Calculated properties

Q: What does r²SCAN give for GePdTi (#62)?
A: The mean atomic volume is 15.5 Å³/atom.
Experiment gives GePdTi (P-62m) a volume of 15.52 Å³/atom (293 K, diffraction).

Q: What does r²SCAN give for Au₂K (#227) (spin-paired calculation)?
A: The mean atomic volume is 22.4 Å³/atom.
Experiment gives Au2K (P63/mmc) a volume of 22.34 Å³/atom (diffraction).

Task: estimate the r²SCAN result for Ni2ZnAl (P-3m1).
Answer: mean atomic volume 11.7 Å³/atom

Q: What does r²SCAN give for IrPb₂ (#140)?
A: The mean atomic volume is 22.4 Å³/atom.

Task: estimate the GGA-PBEsol result for ZnBe2N2 (I4/mmm).
Answer: mean atomic volume 10.0 Å³/atom

Q: What does r²SCAN give for Br₆GdIn₂Na (#5)?
A: The mean atomic volume is 38.2 Å³/atom.

Task: estimate the r²SCAN result for AcMnGe (Pnma).
Answer: mean atomic volume 25.5 Å³/atom

Q: What does r2SCAN+D3 give for Cl₈OSb₂ (#2)?
A: The mean atomic volume is 27.3 Å³/atom.